| crystal | symmetry | case | method | remark | result | measured |
|---|---|---|---|---|---|---|
| BiPS4 | Ibca | - | r2SCAN+D4 | - | volume 24 Å³/atom | volume 24.13 Å³/atom (diffraction) |
| hexagonal iron germanide | P6/mmm | - | DFT-PBEsol | - | lattice constant a 4.899 Å; lattice constant c 3.988 Å | a = 5.002, c = 4.055 Å |
| tetragonal TlS | I4/mcm | - | B3LYP | - | calculated least direct gap 2.24 eV | TlS (TlS II, α-NaFeO2 type, R-3m): optical gap 1.0 eV (298 K, metastable high-pressure phase, measured at ambient pressure; approximate, ±0.1 eV, optical absorption) |
| ThSi (thorium monosilicide) | Pnma | - | SCAN | - | lattice constant a 7.967 Å; lattice constant b 4.105 Å; lattice constant c 5.894 Å | a = 7.88, b = 4.15, c = 5.89 Å (diffraction, on the paper's own axes) |
| K$_2$B$_4$O$_7$ (potassium tetraborate) | P$\bar{1}$ | - | MS2 | - | lattice constant a 6.482 Å; lattice constant b 9.641 Å; lattice constant c 10.399 Å; cell angle α 89.40 degrees; cell angle β 77.32 degrees; cell angle γ 78.76 degrees | - |
| orthorhombic potassium thioantimonate | - | - | optB86b-vdW | - | energy of formation -1.0 eV/atom | - |
| KBaB$_5$O$_9$ | P2$_1$/c | - | r2SCAN+rVV10 | - | calculated least direct gap 5.60 eV | - |
| ErAG (erbium aluminum garnet) | - | - | r2SCAN+rVV10 | - | lattice constant a 11.904 Å | a = 11.993 Å (293 K, diffraction) |
| Cs$_2$CdGe$_3$S$_8$ | P2$_1$2$_1$2$_1$ | - | BLYP | it relaxed far from the starting structure | lattice constant a 7.751 Å; lattice constant b 14.426 Å; lattice constant c 17.838 Å | a = 7.419, b = 12.51, c = 17.084 Å (293 K, diffraction, on the paper's own axes) |
| EuZn2P2 | P-3m1 | - | PBE+D3 | - | volume 19 Å³/atom | - |
| rock-salt zirconium carbide | Fm$\bar{3}$m | - | r2SCANh | - | energy of formation -1.0 eV/atom | formation enthalpy -44.4 kcal/mol, or -0.963 eV/atom (298 K) |
| KAg2SbS4 | I-42m | on the r2SCAN+rVV10 structure | HISS | - | calculated least direct gap 2.48 eV | - |
| C15 LaRu$_2$ | Fd$\bar{3}$m | - | r2SCANh | - | lattice constant a 7.716 Å | a = 7.704 Å (powder, 293 K, X-ray diffraction) |
| chalcopyrite copper gallium diselenide | I$\bar{4}$2d | - | r2SCAN+D3 | - | bulk modulus 73 GPa | bulk modulus 71 GPa (chalcopyrite) |
| rock-salt YbS | Fm-3m | - | SCAN | - | bulk modulus 73 GPa | bulk modulus 72 GPa |
| Pb$_2$VO$_2$(SeO$_3$)$_2$Cl | P2$_1$ | structure relaxed at the r²SCAN level | r2SCAN with its own U and V | - | calculated band gap 2.9 eV | Pb2VO2(SeO3)2Cl (monoclinic): band gap 2.41 eV |